When Fe2PtAl3 [P4/mmm] (+1% strain applied along the [100] axis) is calculated with r²SCAN+rVV10, the magnetic moment is 0.1 Bohr magnetons per atom.

We ran WC on Ca2MnO3 [Immm] (+1.2% strain applied along the [010] axis) and found that its magnetic moment is 0.0 Bohr magnetons per atom.

We ran DFT-LDA on Mn2NiZnC [P4/mmm] (120° spin spiral) and found that its magnetic moment is 0.0 Bohr magnetons per atom.

We ran HSE06 hybrid DFT on RuPt4Ni3 [I4/mmm] and found that its magnetic moment is 1.0 Bohr magnetons per atom.

When Co3PtN [P-4m2] is calculated with DFT (PBEsol) (remark: not the ground state), the magnetic moment is 0.0 Bohr magnetons per atom.

We ran rVV10 on Co5CuAl4 [P4/mmm] and found that its magnetic moment is 0.1 Bohr magnetons per atom.

We ran DFT (PBEsol) on Fe2BC [P-6m2] (at the lattice parameters of Ru2BC) and found that its magnetic moment is 0.3 Bohr magnetons per atom.

We ran PBE0 on CoGa2SSe3 [P1] (remark: not the ground state) and found that its magnetic moment is 0.4 Bohr magnetons per atom.

When CrCl3 [Pm-3m] (on the lattice of MoCl3) is calculated with WC, the magnetic moment is 0.8 Bohr magnetons per atom. Experimentally, unstrained CrCl3 (rhombohedral low-temperature phase, R-3) has a saturation moment per atom of 0.75 μB (in a saturating field, 2 K, magnetization).

When SrPdFeAl5 [Imm2] is calculated with HLE17, the magnetic moment is 0.3 Bohr magnetons per atom.

We ran N12 on EuIn2 [Imma] and found that its magnetic moment is 2.3 Bohr magnetons per atom.

We ran HSE06 hybrid DFT on monoclinic wolframite-type copper tungstate (remark: not the ground state) and found that its magnetic moment is 0.2 Bohr magnetons per atom.

We ran vdW-DF-cx on cesium hexafluoromanganate(IV) [P-3m1] (ε_biax = +2% in the (0001) plane, all other strains zero) and found that its magnetic moment is 0.3 Bohr magnetons per atom.

When CoGa2O6 [Pnnm] (spins ferromagnetic) is calculated with optB88-vdW, the magnetic moment is 0.3 Bohr magnetons per atom.

When CaLaMn4Ge4 [P4/mmm] is calculated with r2SCAN meta-GGA, the magnetic moment is 1.6 Bohr magnetons per atom.

When MnNi2 [P21/m] (-3% uniaxial strain along [100]) is calculated with DFT (PBEsol), the magnetic moment is 0.0 Bohr magnetons per atom.

When LaMnIn5 [P4/mmm] (+0.5% biaxial strain in the (100) plane) is calculated with rMS-RPBEl, the magnetic moment is 0.4 Bohr magnetons per atom.

When Hf3VCo4 [P4/mmm] (ε_biax = +2% in the (001) plane, all other strains zero) is calculated with r2SCAN meta-GGA, the magnetic moment is 0.6 Bohr magnetons per atom.

We ran HSE06 hybrid DFT on CrSn2 [P6222] (+0.75% equibiaxial strain in (0001)) and found that its magnetic moment is 1.2 Bohr magnetons per atom.

When Ni8Al [I4/mmm] is calculated with DFT (PBEsol), the magnetic moment is 0.3 Bohr magnetons per atom.

We ran HSE06 hybrid DFT on SnFe3 [Pm-3m] and found that its magnetic moment is 2.1 Bohr magnetons per atom. Measurements on SnFe3 (P63/mmc) find a net moment of 1.7 μB/atom (at 2 K, by SQUID magnetometry, on a single crystal).

We ran HSE06 hybrid DFT on Pt2PdCo3 [P3m1] and found that its magnetic moment is 1.2 Bohr magnetons per atom.

We ran rMS-RPBEl on ReHfSe4 [Cmmm] and found that its magnetic moment is 0.2 Bohr magnetons per atom.

When CrWNi10 [Cm] is calculated with HSE06 hybrid DFT (remark: doubtful), the magnetic moment is 0.9 Bohr magnetons per atom.

When Cs4CrTe4 [I-42m] is calculated with optB88-vdW, the magnetic moment is 0.2 Bohr magnetons per atom.

When Co2CrGaO6 [R3] (+1.6% biaxial strain in the (0001) plane, other dimensions held) is calculated with HSE06 hybrid DFT, the magnetic moment is 0.3 Bohr magnetons per atom.

We ran HSE06 hybrid DFT on yttrium ruthenate [Fd-3m] (remark: doubtful: the run may have ended in a false, metastable or unconverged electronic or spin state) and found that its magnetic moment is 0.0 Bohr magnetons per atom.

When ScFeC2 [Amm2] (at the lattice parameters of ErFeC2) is calculated with HSE03, the magnetic moment is 0.6 Bohr magnetons per atom.

We ran r2SCAN meta-GGA on Fe4Co3MnB4 [Amm2] and found that its magnetic moment is 1.4 Bohr magnetons per atom.

We ran DFT-LDA on Co2Pt [C2/m] (ferromagnetic order) and found that its magnetic moment is 1.2 Bohr magnetons per atom.

When Ni3Cu2Co2 [C2/m] is calculated with MS1, the magnetic moment is 0.8 Bohr magnetons per atom.

When Zr2Nb3CrN6 [P3m1] (AFM, alternating (10-10) planes) is calculated with HSE03, the magnetic moment is 0.0 Bohr magnetons per atom.